Simulation summary

rhombohedral ZnCo3Ca2 [R-3m, No. 166], lattice fixed to that of Ca2Rh3Zn by PBEsol+DMFT → largest lasting magnetic moment of any d shell in the paramagnetic regime 0.817 Bohr magnetons, largest instantaneous d-electron local moment 1.526 Bohr magnetons, quasiparticle mass enhancement 2.670
beta-brass (CuZn) [Pm-3m], +1.5% biaxial strain in the (111) plane, other dimensions held by DFT (LDA) (remark: without LO-TO splitting) → maximum zone-center phonon frequency (no LO-TO splitting) 231 cm^-1
monoclinic HgAg2SiSe2Te2 [Pm, No. 6] by PET-MAD-S 1.6 (machine-learned potential) → K_0 42 GPa
tetragonal Rh5Os4 [I4/mmm, No. 139] by AM05 → calculated bandgap 0.00 eV
rhombohedral Ti2GaCuSe6 [R3, No. 146] by WC (remark: doubtful: it includes the strain energy of another functional's geometry) → formation energy -0.74 eV per atom
rhombohedral RhKBr6 [R-3, No. 148] by DFT-HSE06 (remark: doubtful: a missing or small moment may come from starting with too little spin, or none) → calculated bandgap 0.00 eV
monoclinic C6N4 (TCNE) [P2_1/c, No. 14] by HSE06+D3 (remark: doubtful: two programs disagree under rVV10) → cell parameter along the b axis 6.143 Å [measured: b = 6.21 Å (295 K, X-ray diffraction, on the paper's own axes)]
rhombohedral Al3Ga2In2As7 [R3m, No. 160] by PET-MAD-S 1.6 (machine-learned potential) (remark: without LO-TO splitting) → maximum zone-center phonon frequency (no LO-TO splitting) 379 cm^-1
monoclinic Zn2Hg2Se3Te [C2, No. 5] by PET-OMAD-S (machine-learned potential) → G_H 18.85 GPa, Young's modulus (Voigt–Reuss–Hill average) 50.51 GPa, polycrystalline Poisson's ratio ν (Hill average) 0.340, longitudinal wave speed c_L in a polycrystal 3.335 km/s, transverse elastic wave velocity in the polycrystal 1.643 km/s, elastic Debye temperature θ_D 183.9 K
BaCaMg4Bi4 [Cmme] by DFT-PBEsol → formation energy -0.54 eV per atom
orthorhombic GaIn3P3As [Amm2, No. 38] by evGW0@r²SCAN → calculated E_g^dir 0.995 eV
monoclinic MoRePAs3 [Cm, No. 8] by r²SCAN+SOC (remark: doubtful: it includes the strain energy of another functional's geometry) → formation energy -0.16 eV per atom